| compound | space group | system | method | volume [Å3/atom] | lab value |
|---|---|---|---|---|---|
| ordered Hf0.5Zr0.5Pd3 | R-3m | - | r2SCAN | 15.9 | - |
| HgMg2O3 | P63/mmc | - | r2SCAN+rVV10 | 11.7 | - |
| zinc orthosilicate | I4/mmm | nonmagnetic calculation | r2SCAN | 9.2 | Zn2SiO4 (R-3): volume 12.42 Å³/atom (diffraction) |
| VTa2N4 | I-4m2 | - | r2SCAN | 10.1 | - |